First-principles data

Na₃SbO₄ in No. 218, P at the Sb position, 1 in 4
functional: DFT (r2SCAN)
remark: doubtful
energy of substitution: -4.8 eV

Al2PSb in P3m1, (11-20) surface, 6.1 Å film
functional: PET-MAD-S 1.6 (machine-learned potential)
surface energy: 0.6 J m⁻²

CsCl-type AlPd(110) slab, 6.5 Å film
functional: DFT (PBEsol)
electronic density of states near the Fermi level (within about 0.2 eV): 0.417 states/eV per atom

theta-CuGa₂
functional: DFT (PBEsol)
cell volume per atom: 15 Å3/atom
experiment: volume 15.59 Å³/atom (diffraction)

GeCrTe₃ in No. 148
functional: PET-OMat-S+D3(BJ) (machine-learned potential)
E_f: -0.2 eV per atom

Ta₂MoN₃ in No. 155
functional: DFT (PBE)
remark: doubtful: it includes the strain energy of another functional's geometry
E_mix (ref. MoN and TaN, both P6̄m2): -3.654 meV/atom

Ga₂AlAs₃(010) slab in No. 44, 12.1 Å film
functional: DFT (LDA)
valence band maximum below the vacuum level: 5.3 eV

Sr₆MgCdIr₂O₁₂ in No. 155
functional: DFT (r2SCAN)
total magnetic moment per atom: 0.1 Bohr magnetons per atom

ZrSeTe in No. 156, freestanding sheet, 2 layers
functional: DFT (r2SCAN)
electronic density of states near the Fermi level (within about 0.2 eV): 0.187 states/eV per atom

RuAsP in No. 31
functional: DFT (r2SCAN)
remark: doubtful: it includes the strain energy of another functional's geometry
E_f: -0.6 eV per atom

Cs3RbH4 in Pm-3m
functional: DFT (PBE)
remark: doubtful: it includes the strain energy of another functional's geometry
E_f: -0.1 eV per atom

SnGeN₂(010) slab in No. 46, 7.7 Å film
functional: PET-OMAD-S (machine-learned potential)
surface energy: 1.1 J m⁻²